Calculated properties

When La$_{2}$MnCo$_{2}$ (Immm, no. 71) is calculated with r²SCAN, the magnetic moment is 0.00 Bohr magnetons per atom. We ran r²SCAN on MnFe$_{2}$CoP$_{2}$ (Pmc2$_{1}$, no. 26) and found that its magnetic moment is 1.03 Bohr magnetons per atom. We ran r²SCAN on LaMn$_{6}$Ge$_{6}$ (Immm, no. 71) and found that its magnetic moment is 0.00 Bohr magnetons per atom. When ordered ScHf$_{0.25}$Zr$_{0.75}$ (C2/m, no. 12) is calculated with r²SCAN, the magnetic moment is 0.14 Bohr magnetons per atom. We ran r²SCAN on Na3MnH7 (Fmm2) and found that its magnetic moment is 0.00 Bohr magnetons per atom. We ran r2SCAN+U on La$_{2}$CuRuO$_{6}$ (P$\bar{1}$, no. 2) and found that its magnetic moment is 0.00 Bohr magnetons per atom. We ran r2SCAN+U on CoSn$_{2}$F$_{11}$ (Ibam, no. 72) and found that its magnetic moment is 0.00 Bohr magnetons per atom. We ran r²SCAN on Pu$_{2}$Ru$_{2}$CP$_{2}$ (C2/m, no. 12) and found that its magnetic moment is 0.00 Bohr magnetons per atom. When V$_{9}$GaGeSi (Pmm2, no. 25) is calculated with r²SCAN, the magnetic moment is 0.24 Bohr magnetons per atom. When MgTiCu$_{4}$In$_{2}$ (P4/mmm, no. 123) is calculated with r²SCAN, the magnetic moment is 0.00 Bohr magnetons per atom. When CsMn$_{2}$SnCl$_{8}$ (P$\bar{3}$, no. 147) is calculated with r2SCAN+U+rVV10, the magnetic moment is 0.75 Bohr magnetons per atom. When allabogdanite (diiron phosphide) (Pnma, no. 62) is calculated with r²SCAN, the magnetic moment is 1.02 Bohr magnetons per atom. In the lab, Fe2P (P-62m) shows a saturation moment per atom of 0.98 μB (single crystal, 4.2 K, magnetization along the principal axes). We ran r²SCAN on D019 MoCo$_{3}$ and found that its magnetic moment is 0.00 Bohr magnetons per atom. We ran r2SCAN+U+rVV10 on Mn$_{3}$In$_{4}$Cl$_{10}$ (I4/mmm, no. 139) and found that its magnetic moment is 0.00 Bohr magnetons per atom. We ran r2SCAN+U on Mn(BF$_{4}$)F (C2/c, no. 15) and found that its magnetic moment is 0.00 Bohr magnetons per atom. When PdRe$_{2}$O$_{8}$ (P$\bar{3}$, no. 147) is calculated with r2SCAN+rVV10, the magnetic moment is 0.18 Bohr magnetons per atom. We ran r²SCAN on SrYOsO$_{6}$ (P$\bar{3}$1c, no. 163) and found that its magnetic moment is 0.11 Bohr magnetons per atom. We ran r²SCAN on ScInIrO$_{6}$ (P$\bar{3}$1c, no. 163) and found that its magnetic moment is 0.00 Bohr magnetons per atom. We ran r²SCAN on Fe$_{2}$Ni$_{3}$Al (Cmmm, no. 65) and found that its magnetic moment is 1.24 Bohr magnetons per atom. We ran r2SCAN+U+rVV10 on RbCuMoBr$_{6}$ (C2, no. 5) and found that its magnetic moment is 0.00 Bohr magnetons per atom. We ran r²SCAN on AgSc2YN (P4/mmm) and found that its magnetic moment is 0.20 Bohr magnetons per atom. When SnCaSr2N (P4/mmm) is calculated with r2SCAN+rVV10, the magnetic moment is 0.00 Bohr magnetons per atom. We ran r2SCAN+U on Ca5Pb9MnSi9O33 (P-6) and found that its magnetic moment is 0.09 Bohr magnetons per atom. When Zr$_{2}$Fe$_{2}$Ni$_{5}$ (C2/m, no. 12) is calculated with r²SCAN, the magnetic moment is 0.67 Bohr magnetons per atom. When TlRuBrCl$_{6}$ (P1, no. 1) is calculated with r2SCAN+rVV10, the magnetic moment is 0.00 Bohr magnetons per atom. When GdAgGe (P$\bar{6}$2m, no. 189) is calculated with r²SCAN, the magnetic moment is 0.00 Bohr magnetons per atom. We ran r²SCAN on Na2CdInO4 (P2/m) and found that its magnetic moment is 0.12 Bohr magnetons per atom. When Sc$_{3}$Mn$_{8}$Al (P1, no. 1) is calculated with r²SCAN, the magnetic moment is 0.00 Bohr magnetons per atom. When GdCu$_{2}$ScO$_{2}$Se$_{2}$ (P4mm, no. 99) is calculated with r²SCAN, the magnetic moment is 0.00 Bohr magnetons per atom. When Nb$_{3}$Fe$_{8}$Sn (P3m1, no. 156) is calculated with r²SCAN, the magnetic moment is 1.43 Bohr magnetons per atom. We ran r²SCAN on RuZn3Rb2F12 (R-3m) and found that its magnetic moment is 0.11 Bohr magnetons per atom. When ZrNi$_{12}$In$_{3}$ (P4/mmm, no. 123) is calculated with r²SCAN, the magnetic moment is 0.15 Bohr magnetons per atom.